Computed values

* nickel bismuthide (NiBi) [No. 194], in the unit cell of NiSb: SCAN magnetization M 0.00 μ_B/atom
* vacancy-ordered double perovskite Cs2SnCl6 [Fm-3m]: DFT (LDA) (remark: doubtful) directional harmonic mean hole mass ⟨1/mh*⟩⁻¹ 1.756 m0
* hexagonal zinc telluride [No. 186]: hybrid DFT (HSE06) calculated band gap Eg 2.29 eV; vs experiment: ZnTe (P63mc): band gap = 2.3 eV (nanostructure, micro-photoluminescence of single nanowires at room temperature)
* ZrTaCN [P4/mmm]: PET-OMAD-S (machine-learned potential) enthalpy of formation -1.27 eV per atom
* zinc-blende ZnS [No. 216], uniaxial [110] strain of +2%: PBE+D4+U directional harmonic mean hole mass ⟨1/mh*⟩⁻¹ 0.407 m0, elastic strain energy 2.019 meV atom⁻¹, uniaxial stress (tension positive) 1.811 GPa; vs experiment: unstrained ZnS (zincblende, F-43m): hole mass = 0.59 m_e (300 K)
* omega-phase titanium, -0.5% equibiaxial strain in (0001): PET-OMat-S (machine-learned potential) (remark: without LO-TO splitting) highest Γ-point phonon frequency 212 cm^-1
* ordered AlSb₀.₅As₀.₅ [No. 115]: DFT (PBEsol) bulk modulus 62 GPa
* cadmium mercury sulfide (Cd₂HgS₃) [No. 156]: PET-OMAD-S (machine-learned potential) bulk modulus 60 GPa
* ordered Ge₀.₂₅Si₀.₇₅ [No. 156]: hybrid DFT (HSE06) calculated smallest direct gap 1.402 eV
* strontium palladium germanide (SrPd₂Ge₂) [No. 139]: DFT (PBEsol) second-order elastic constant C33 120.2 GPa, second-order elastic constant C44 40.45 GPa, ν_VRH 0.326, longitudinal wave velocity of the polycrystalline aggregate 4.153 km/s, aggregate shear-wave velocity VS 2.111 km/s, Debye temperature from elastic wave velocities 261.9 K
* fluorite-type barium dichloride, at 4 GPa: DFT (PBEsol) directional harmonic mean hole mass ⟨1/mh*⟩⁻¹ 1.002 m0
* lithium magnesium zinc arsenide (Li₄Mg₃ZnAs₄) [No. 215]: DFT (PBEsol) CBM effective mass 0.31 m0